rock-salt YbSe (Fm-3m): calculated and measured properties

Volume. Measurements give 26.09 Å³/atom (diffraction). Calculations give 26.5 Å³/atom with hybrid DFT (HSE06), 24.69 Å³/atom with DFT (r2SCAN), 24.13 Å³/atom with r2SCAN+D3, 22.57 Å³/atom with PET-OMat-S (machine-learned potential), 24.15 Å³/atom with vdW-DF3-opt2, 23.41 Å³/atom with DFT (PBEsol), 24.87 Å³/atom with r2SCAN-L, 22.54 Å³/atom with DFT (LDA), 23.83 Å³/atom with PBE+D3, 23.6 Å³/atom with OFR2, 26.49 Å³/atom with PBE0, 24.83 Å³/atom with optB88-vdW, 24.25 Å³/atom with optB86b-vdW and 25.11 Å³/atom with DFT (PBE).

Bulk modulus. Experiment gives 61 GPa (powder, high-pressure X-ray diffraction). Calculations give 55 GPa with LAK, 42.6 GPa with BEEF-vdW, 66.4 GPa with DFT (LDA), 43.2 GPa with BLYP, 50.3 GPa with DFT (PBE), 56.2 GPa with DFT (r2SCAN), 49.2 GPa with hybrid DFT (HSE06), 49.6 GPa with PBE0, 53.2 GPa with HSEsol, 57.9 GPa with MS2, 57.9 GPa with r2SCAN+D4, 57 GPa with PBE+D3, 59.1 GPa with DFT (PBEsol) and 57.4 GPa with vdW-DF3-opt2.